First-principles data

In₂O₃ (R-3m)
functional: DFT-PBEsol
theoretical smallest valence-to-conduction band gap at the same k-point: 0.659 eV
experimental value: In2O3 (bixbyite, Ia-3): band gap 2.9 eV

Cs3ZnBr5 (I4/mcm)
functional: HSE06@PBE
theoretical smallest valence-to-conduction band gap at the same k-point: 4.937 eV

GeSSe (P3m1), +1% uniaxial strain along [1-100]
functional: PBE+D3
remark: doubtful: the gap is so narrow that the bands may be crossed or inverted
theoretical smallest valence-to-conduction band gap at the same k-point: 0.737 eV

AgLi₂As (Cmcm)
functional: DFT-PBE
remark: doubtful: the gap is so narrow that the bands may be crossed or inverted
theoretical smallest valence-to-conduction band gap at the same k-point: 0.198 eV

AlBN2 (R3m)
functional: GW (G₀W₀@PBE)
theoretical smallest valence-to-conduction band gap at the same k-point: 5.526 eV

alpha-GeTe (R3m)
functional: DFT-HSE06
theoretical smallest valence-to-conduction band gap at the same k-point: 0.993 eV

trigonal NbLiO₃, -3% uniaxial strain parallel to [11-20]
functional: DFT-PBE
theoretical smallest valence-to-conduction band gap at the same k-point: 3.354 eV
experimental value: unstrained NbLiO3 (R3c): smallest direct gap 4.0 eV (single crystal, 298 K, direct transition)

rhombohedral Bi₂Se₃, ε_biax = -2% in the (0001) plane
functional: r2SCAN+rVV10
theoretical smallest valence-to-conduction band gap at the same k-point: 0.509 eV
experimental value: unstrained Bi2Se3 (tetradymite, R-3m): band gap 0.27 eV (298 K)

GaSc₄N₅ (R-3m)
functional: DFT-PBE
theoretical smallest valence-to-conduction band gap at the same k-point: 1.337 eV

wurtzite AlN (P63mc)
functional: B3LYP
theoretical smallest valence-to-conduction band gap at the same k-point: 6.245 eV
experimental value: band gap 6.19 eV (7 K)

SiGeC₂ (P-6m2), (10-10) biaxial strain, ε∥ = -2.25%, ε⊥ = 0
functional: DFT-HSE06
theoretical smallest valence-to-conduction band gap at the same k-point: 2.200 eV

NaSnP (P63mc)
functional: DFT-PBEsol
theoretical smallest valence-to-conduction band gap at the same k-point: 1.078 eV

CsCl-type LiF
functional: B3LYP
theoretical smallest valence-to-conduction band gap at the same k-point: 11.41 eV
experimental value: LiF (Fm-3m): band gap 13.6 eV (direct, at zone centre)

GeCSi₂O₈ (P3)
functional: HSE06@PBE
theoretical smallest valence-to-conduction band gap at the same k-point: 6.127 eV

KRbCl₂ (P4/mmm), +1.5% strain along the [100] axis, no transverse cell relaxation
functional: DFT-HSE06
theoretical smallest valence-to-conduction band gap at the same k-point: 6.141 eV

orthorhombic InLaO₃
functional: r2SCAN0
theoretical smallest valence-to-conduction band gap at the same k-point: 5.216 eV

ScSbS₃, 2D sheet
functional: rSCAN
theoretical smallest valence-to-conduction band gap at the same k-point: 1.867 eV

NaCl-type GaN, under 10 GPa pressure
functional: DFT-HSE06
theoretical smallest valence-to-conduction band gap at the same k-point: 4.691 eV
experimental value: GaN (P63mc) at ambient pressure: band gap 3.42 eV (direct)

matlockite (PbFCl) (P4/nmm), ε_biax = -2.25% in the (001) plane
functional: DFT (LDA)
theoretical smallest valence-to-conduction band gap at the same k-point: 3.243 eV
experimental value: unstrained PbFCl (P4/nmm): band gap 5.2 eV (single crystal, reflection spectroscopy)

AlGaPSb (Pmm2)
functional: DFT (LDA)
theoretical smallest valence-to-conduction band gap at the same k-point: 0.282 eV

ReNbS₄, 2D sheet, +1.6% in-plane biaxial strain
functional: DFT-r2SCAN
theoretical smallest valence-to-conduction band gap at the same k-point: 1.512 eV

Ga₄TeSeS₂ (P3m1)
functional: DFT (LDA)
remark: doubtful: the gap is so narrow that the bands may be crossed or inverted
theoretical smallest valence-to-conduction band gap at the same k-point: 0.121 eV

TiSiC₂ (R3m)
functional: GW (G₀W₀@PBEsol)
theoretical smallest valence-to-conduction band gap at the same k-point: 1.951 eV

zinc-blende ZnS (F-43m), +2.4% biaxial strain in the (001) plane
functional: PBEsol0
theoretical smallest valence-to-conduction band gap at the same k-point: 3.547 eV
experimental value: unstrained ZnS (cubic, F-43m): band gap 3.8 eV (single crystal)

TiZrCa₂O₆ (Amm2)
functional: GW (G₀W₀@PBE)
theoretical smallest valence-to-conduction band gap at the same k-point: 4.749 eV

AlAs (F-43m), on the lattice of AlP
functional: DFT-HSE06
theoretical smallest valence-to-conduction band gap at the same k-point: 4.030 eV
experimental value: unstrained AlAs (cubic, F-43m): smallest direct gap 2.95 eV

Zn₃LuPAs₂ (P-6m2)
functional: PBE0@PBE
theoretical smallest valence-to-conduction band gap at the same k-point: 2.372 eV

beta-Y₂Si₂O₇ (C2/m)
functional: DFT-HSE06
theoretical smallest valence-to-conduction band gap at the same k-point: 6.532 eV

AlInSb₂ (I-42d), (001) biaxial strain, ε∥ = +3%, ε⊥ = 0
functional: PBE+D4
remark: doubtful: the gap is so narrow that the bands may be crossed or inverted
theoretical smallest valence-to-conduction band gap at the same k-point: 0.097 eV

Al₃InP₂As₂ (Pm)
functional: GW (G₀W₀@PBE)
theoretical smallest valence-to-conduction band gap at the same k-point: 1.722 eV

SnO, 2D sheet
functional: DFT (LDA)
theoretical smallest valence-to-conduction band gap at the same k-point: 3.200 eV

Zr₂LaNaO₆ (I-42m), ε_biax = -2% in the (001) plane
functional: DFT-PBE
theoretical smallest valence-to-conduction band gap at the same k-point: 3.817 eV